V2MoMn intermetallic, thin film exposing the (110) face, about 8 Å thick
functional: HSEsol
computed bandgap energy: 0.0 eV

orthorhombic lead dioxide (PbO2) in Pnma, no. 62, (001) face, 11.3 Å film
functional: DFT (LDA)
computed bandgap energy: 0.2 eV
experiment: bulk PbO2 (β, P42/mnm): optical gap 1.7 eV

güggenite (MgCu2O3), (010) face, 9.3 Å film
functional: LDA+U
computed bandgap energy: 0.0 eV
experiment: bulk MgCu2O3 (Pmmn): band gap 1.0 eV

Mg3TaPd4 in P4/mmm, (110) surface, 8.3 Å film
functional: DFT (PBEsol)
computed bandgap energy: 0.0 eV

orthorhombic magnesium cadmium mercury telluride (MgCdHg3Te5) in Imm2, no. 44, (010) face, 4.6 Å film
functional: DFT (r2SCAN)
computed bandgap energy: 1.7 eV

SrCaHgP2 in Cmc21
functional: hybrid DFT (HSE06)
computed bandgap energy: 1.2 eV

Ir4P5N3 in P1
functional: AM05
computed bandgap energy: 0.2 eV

orthorhombic Pb2Sn2Se2STe in Amm2, no. 38
functional: hybrid DFT (HSE06)
computed bandgap energy: 0.7 eV